Simulation summary

Calculations on ScSb3STe5 (R3m) with LDA yield a formation energy from the elements of -0.42 eV atom⁻¹.
With PW91, we obtain for BiTaO$_{4}$ (bismuth orthotantalate) (No. 141) a formation energy from the elements of -2.16 eV atom⁻¹.
In the lab, HfC (Fm-3m) shows a formation enthalpy of -208 kJ/mol (298 K). With r²SCAN, we obtain for NaCl-type hafnium(IV) carbide (remark: doubtful: it includes the strain energy of another functional's geometry) a formation energy from the elements of -1.18 eV atom⁻¹.
With GGA-PBE, we obtain for Pb$_{2}$ZrHfO$_{6}$ (No. 99) a formation energy from the elements of -2.57 eV atom⁻¹.
Calculations on GaB$_{2}$AsSb$_{2}$ (No. 156) with r²SCAN yield a formation energy from the elements of 0.28 eV atom⁻¹.
With SCAN, we obtain for ordered Al$_{0.25}$In$_{0.75}$P (No. 8) (remark: doubtful: it includes the strain energy of another functional's geometry) a formation energy from the elements of -0.41 eV atom⁻¹.
Calculations on Ta$_{3}$Zn (No. 25) with GGA-PBEsol yield a formation energy from the elements of 0.19 eV atom⁻¹.
Calculations on TiWO$_{5}$ (No. 31) with r²SCAN yield a formation energy from the elements of -2.65 eV atom⁻¹.
Calculations on TiPdTe$_{4}$ (No. 164) with rev-vdW-DF2 yield a formation energy from the elements of -0.48 eV atom⁻¹.
Calculations on Li$_{2}$BaI$_{4}$ (No. 111) with GGA-PBEsol yield a formation energy from the elements of -1.54 eV atom⁻¹.
Calculations on Cr$_{6}$PSb$_{5}$ (No. 155) with GGA-PBE (remark: doubtful: it includes the strain energy of another functional's geometry) yield a formation energy from the elements of 0.06 eV atom⁻¹.
With GGA-PBEsol, we obtain for WPO$_{5}$ (No. 129) a formation energy from the elements of -2.17 eV atom⁻¹.
With GGA-PBE, we obtain for hexagonal BaZrSe3 (P63/mmc) a formation energy from the elements of -1.62 eV atom⁻¹.
With r²SCAN, we obtain for Bi$_{2}$MnGeTe$_{5}$ (No. 156) (remark: doubtful: it includes the strain energy of another functional's geometry) a formation energy from the elements of -0.25 eV atom⁻¹.
Measurements on AlN (P63mc) find a formation enthalpy of -318 kJ/mol (298.15 K). With GGA-PBE, we obtain for zinc blende aluminium nitride a formation energy from the elements of -1.39 eV atom⁻¹.
Calculations on Pb$_{3}$Zr$_{2}$O$_{7}$ (No. 139) with GGA-PBEsol yield a formation energy from the elements of -2.22 eV atom⁻¹.